We ran r2SCAN+SOC on a neutral Sc-on-Se antisite (5-fold site) in MgY3Sc3Se8 [R-3m, rhombohedral] (30-atom cell, from the pure elements) (remark: doubtful: it includes the strain energy of another functional's geometry) and found that its E_f is 4.15 eV.
When CsRb2CrF6 [Fm-3m, cubic] is calculated with HSE06 hybrid DFT (remark: doubtful: the cell and its end members may not have kept one structure), the alloy formation enthalpy from the Fm-3m parent compounds Rb3CrF6 and Cs3CrF6 is 41.28 meV atom⁻¹.
We ran HSE12s on SrPtAgGa2 (100) [P4/nmm, tetragonal] (6.6 Å film) and found that its calculated band gap is 0.00 eV.
As measured, WTe2 (6-layer polytype, Pmn21) has a band gap of 0.03 eV (film, doped, 2 layers, 10 K, ARPES). When Cl on the Te site in 2H-WTe2 [P63/mmc, hexagonal] (1 in 16) is calculated with HSE06 hybrid DFT, the calculated widest gap in the density of states around E_F is 0.348 eV and the calculated energy gap between occupied and unoccupied states is 0.000 eV.
When CoNi4 (10-11) [R-3m, rhombohedral] (8.5 Å film) is calculated with MEAM (force field), the specific surface energy is 2.01 J m-2.
When Ag2SnSe3 (010) [Fdd2, orthorhombic] (6.4 Å film) is calculated with r2SCAN meta-GGA (remark: doubtful: it includes the strain energy of another functional's geometry), the specific surface energy is 0.34 J m-2.
When a neutral Rh-on-Zn antisite in LaRh2Zn3 [P6/mmm] (36-atom cell) is calculated with HSE06 hybrid DFT, the DOS near E_F (about ±0.4 eV) is 0.375 states/eV per atom.
We ran vdW-DF-cx on IrRhCo2 [I-4m2, tetragonal] (remark: doubtful: it includes the strain energy of another functional's geometry) and found that its heat of formation is 0.04 eV/atom.
When the neutral Ge self-interstitial in Hf3Ti2Ge3 [P63/mcm, hexagonal] (32-atom cell) is calculated with r2SCAN meta-GGA, the largest displacement of a host atom is 0.154 Å.
When Cu substituting for Mg (site 1 of 3) in K2Mg3SiP4 [C2] (1 in 9) is calculated with r2SCAN meta-GGA, the lattice constant a is 5.810 Å, the b is 13.83 Å, the unit cell dimension c is 5.915 Å, the average distance from the impurity site to the 4 nearest atoms is 2.409 Å and the volume change per atom is -2.054 %.
When ZrTaAg (100) [P4/nmm, tetragonal] (8.5 Å film) is calculated with r2SCAN meta-GGA, the work function is 3.65 eV.
We ran r2SCAN meta-GGA on a (100) film of BaMg2Ge2 (about 9 Å thick) and found that its calculated band gap is 0.00 eV.